Computed values

Crystal, Symmetry, observed, Functional, Result
CsSnBrCl2, I4/mcm, "CsSnBrCl2 (alloy, Pm-3m): band gap = 2.42 eV (diffuse reflectance)", r2SCAN+rVV10, calculated least direct gap 0.81 eV; calculated band gap with spin-orbit coupling 0.69 eV
Cs4IO5, I4, -, HSE06, calculated band gap 1.57 eV